DFT results

CaC2-type GdC2; PBEsol (remark: not the ground state; without LO-TO splitting); ω_max(Γ) 1638 cm^-1
Lu2Ge2O5 (space group P-3m1, #164), under an applied pressure of 8 GPa; PBE0@PBE; calculated band gap E_g 1.97 eV
ZrTiSn2Te8 (space group P2/m, #10); vdW-DF-cx; N(E) within ~0.4 eV of E_F 0.571 states/eV per atom
half-Heusler TaFeSb, under uniaxial strain of +1.5% in the [110] direction; PBE; ρ_calc 11.22 g/cm^3; mean nearest-neighbour distance 2.566 angstrom; minimum distance from Ta to its nearest neighbors 2.562 angstrom; longest center-to-vertex distance in the Ta coordination polyhedron 2.605 angstrom; average strain perpendicular to the loading direction -0.429 %
Li2PbHfSe4 (space group Pmm2, #25), under an applied pressure of 2 GPa; PBEsol; longest center-to-vertex distance in the Se coordination polyhedron 2.836 angstrom; ΔV/V -5.080 %
PbSiCl6 (space group C2, #5), under uniaxial strain of +2.4% in the [100] direction; PBE+D3(BJ); calculated band gap E_g 3.47 eV
LaYAl2O6 (space group R32, #155), (0001) biaxial strain, ε_∥ = +2.4%, ε_⊥ = 0; MACE-MPA-0 (machine-learned potential); E(ε) − E(0) 18.12 meV/atom; mean in-plane stress (negative in compression) 10.70 GPa
MnFeCo3Pd3 (space group R-3m, #166); PBE; magnetic moment per atom 1.55 μB per atom
Pb5STe4 (space group I4/mmm, #139), under an applied pressure of 0.5 GPa; SCAN; electron effective mass 0.20 m₀
MoTiC2 (space group P-6m2, #187); PBEsol; ρ_calc 5.966 g/cm^3; mean nearest-neighbour distance 2.060 angstrom; a 3.569 angstrom; unit-cell edge length c 4.235 angstrom; mean distance d_avg of the 5 nearest atoms from the Mo site 2.083 angstrom
ScGaN2 (space group P-3m1, #164); PET-OMat-S (machine-learned potential); average volume per atom 10.7 A^3/atom
cassiterite (SnO2); GW (G₀W₀@PBE); calculated band gap E_g 1.87 eV [experiment: band gap = 3.6 eV (bulk)]
GeHfO4 (space group F-43m); r²SCAN+D3(BJ)-ATM; total (electronic + ionic) dielectric constant 3.9
LaAl2Ge2 (space group P-3m1, #164); RPBE; N(E) within ~0.2 eV of E_F 0.363 states/eV per atom
FeCoNi2B2 (space group Fmm2, #42); PET-OMat-S (machine-learned potential); average volume per atom 8.8 A^3/atom
YAl5N6 (space group P3m1, #156), +4.5% (11-20) biaxial strain; PET-OMat-S+D3(BJ) (machine-learned potential); average volume per atom 12.3 A^3/atom
stishovite (SiO2) (space group P42/mnm, #136); HSE06@PBE; calculated direct band gap 7.158 eV [experiment: optical gap = 8.75 eV (single crystal, 290 K, optical absorption threshold)]
ScCu2InO4 (space group P-3m1, #164), +2% (0001) biaxial strain; HSE06; calculated direct band gap 3.003 eV
ZrCo3B2 (space group R-3m, #166); PBE; magnetic moment per atom 0.00 μB per atom
AlB2-type TaB2 (space group P6/mmm, #191); PBE; E_f -0.65 eV/atom [experiment: formation enthalpy = -209.2 kJ/mol (hexagonal, 298 K)]
CdNi2Nb2O9 (space group Cmc21, #36); r2SCAN; largest single-site spin moment (m_max) 1.220 μ_B
SrTiSi2 (space group Pmc21), at 8 GPa; PBEsol; longest center-to-vertex distance in the Si coordination polyhedron 2.634 angstrom; ΔV/V -12.54 %
SnGe3 (space group P-6m2, #187), +1% (0001) biaxial strain; B3PW91 (remark: doubtful); calculated direct band gap 0.468 eV
EuZnBr4 (space group I41/a); PBE+U; E_f -1.82 eV/atom